Calculated properties

| compound | symmetry | system | functional | remark | theoretical energy gap [eV] | experiment |
|---|---|---|---|---|---|---|
| YTaN2O | P4mm | at 5 GPa | r²SCAN | - | 1.28 | YTaN2O (alloy, Pnma) at ambient pressure: band gap 2.1 eV (diffuse reflectance) |
| NaCuCdS2 | P3m1, #156 | under 6 GPa | GGA-PBEsol | - | 0.39 | - |
| BaEr2CoO5 | Immm | - | HSE | doubtful | 2.05 | - |
| BaYAgTe3 | Cmcm, #63 | - | r²SCAN | - | 1.08 | - |
| LuCuO3 | Pbcm, #57 | - | r²SCANh | - | 1.86 | - |
| Ga2In2P3As | Cmm2, #35 | P1 atomic arrangement | GGA-PBEsol | - | 0.58 | - |
| GePbC | I41md | - | r²SCAN | - | 0.00 | - |
| Ba2SrP2O8 | R-3m, #166 | - | GGA-PBEsol | - | 5.49 | - |
| Sc5SbTe4 | Immm, #71 | in the unit cell of Sc5AsTe4 | r²SCAN+D3(BJ) | - | 0.00 | - |
| RbCuWO4 | I-4, #82 | (001) biaxial strain, ε = +1.5% | DD-r²SCANH | - | 4.26 | - |
| BeAg2SiTeSe3 | P1, #1 | - | HSE | - | 2.18 | - |
| PdCu8 | I4/mmm, #139 | ε_[001] = +1.2%, uniaxial | MVS | - | 0.00 | - |
| Cr2VNb2N5 | P1, #1 | - | GGA-PBEsol | doubtful | 0.00 | - |
| Cs4Mg2Cd2Sb3As | Fmm2, #42 | - | PBE0-1/3 | - | 1.94 | - |
| C12H30I4N2 | C2/m, #12 | under 3 GPa | HSE | - | 2.72 | - |
| C10H7F2NO3S | P-1 | - | HSE06+D3 | - | 4.06 | - |
| WCu2Zn | P4/mmm, #123 | - | GGA-PBEsol | - | 0.00 | - |
| Ir4AgCu | Amm2, #38 | +2.4% strain along [010], no Poisson relaxation | HISS+SOC | - | 0.00 | - |
| ZrFeCoGa | F-43m, #216 | - | r²SCAN | doubtful: the gap is so narrow that the bands may be crossed or inverted | 0.11 | - |
| In2TiFCl4 | P4/mmm, #123 | - | HSE | - | 1.87 | - |
| Cd3Be2S5 | Imm2, #44 | in the unit cell of Cd3Be2Se5 | HSE | - | 2.45 | - |
| Ag2Pd2SbAs | P4mm, #99 | - | vdW-DF-cx | - | 0.00 | - |
| C3HClTe3 | P2_1/c, #14 | - | PBEsol+D3 | - | 1.05 | - |
| AgCu3 | C2/m | +2.4% biaxial strain in the (001) plane, other dimensions held | GGA-PBEsol | - | 0.00 | - |